Calculated properties

| Crystal | Symmetry | System | Functional | Result | experimental value |
|---|---|---|---|---|---|
| Co3Si | Fm-3m | - | HSE06 | net magnetic moment μ 1.12 μB per atom | - |
| ordered Mg0.6Zn0.4Te | Cm | lattice parameters set to Cd3Zn2Te5 values | HSE06 | calculated smallest direct gap 2.729 eV | - |
| Bi3InPd2 | Amm2 | - | SOGGA | electronic DOS in a window of about ±0.2 eV centered on the Fermi energy 0.512 states/eV per atom | - |
| C6H4N2Se | P21/c | at p = 6 GPa | r2SCAN+rVV10 | calculated energy gap 2.97 eV | - |
| SnGe9Si2 | P-4m2 | - | GFN1-xTB (tight binding) | volume per atom 24.5 Å3/atom | - |
| C10H6Se2 | P-1 | +2% biaxial strain parallel to (001) | rVV10 | volume per atom 12.0 Å3/atom | unstrained C10H6Se2 (P-1): volume 12.25 Å³/atom (298 K, diffraction) |
| Bi2InAu2 | P21/m | -0.8% biaxial strain parallel to (100) | PBEsol | volume per atom 25.5 Å3/atom | - |
| bcc lead | - | under uniaxial strain of +1% in the [001] direction, other dimensions fixed | PET-MAD-S 1.6 (machine-learned potential) | strain energy 0.373 meV/atom; axial stress under uniaxial loading (tensile positive) 0.372 GPa | - |